First-principles data

intermetallic TlIn in R$\bar{3}$m
functional: PBEsol
remark: doubtful: it includes the strain energy of another functional's geometry
formation energy: 0.03 eV per atom

In$_{2}$CO in P3m1
functional: SevenNet-l3i5 (machine-learned potential)
formation energy: -0.19 eV per atom

ordered Hf$_{0.5}$Ti$_{0.5}$S$_{2}$ in Pc
functional: r2SCAN
remark: doubtful: it includes the strain energy of another functional's geometry
formation energy: -1.50 eV per atom

ordered NaAl0.5Ga0.5Si2O6 in C2
functional: PBE
formation energy: -2.58 eV per atom

intermetallic MgLaGa in P$\bar{6}$2m
functional: PBE
formation energy: -0.49 eV per atom

TiTaSi$_{4}$ (titanium tantalum silicide) in F222
functional: r2SCAN
remark: doubtful: it includes the strain energy of another functional's geometry
formation energy: -0.50 eV per atom

ScBSe$_{3}$ in I$\bar{4}$m2
functional: PBEsol
formation energy: -0.69 eV per atom

hexagonal PtPb
functional: SevenNet-l3i5 (machine-learned potential)
formation energy: -0.26 eV per atom
experiment: formation enthalpy = -69 kJ/mol (give or take 0.034, by direct synthesis calorimetry)

Hf$_{2}$Nb$_{4}$B$_{5}$ (hafnium niobium boride) in C2
functional: PET-OMat-S (machine-learned potential)
formation energy: -0.52 eV per atom

intermetallic Ru$_{3}$TiAl$_{2}$ in P$\bar{3}$m1
functional: PBE
remark: doubtful: it includes the strain energy of another functional's geometry
formation energy: -0.70 eV per atom

cubic platinum dibismuthide
functional: RPBE
remark: doubtful: it includes the strain energy of another functional's geometry
formation energy: -0.10 eV per atom

Au$_{2}$P$_{3}$ (gold phosphide) in C2/m
functional: r2SCAN
formation energy: -0.17 eV per atom
experiment: formation enthalpy = -97.5 kJ/mol (298 K, relative to white phosphorus)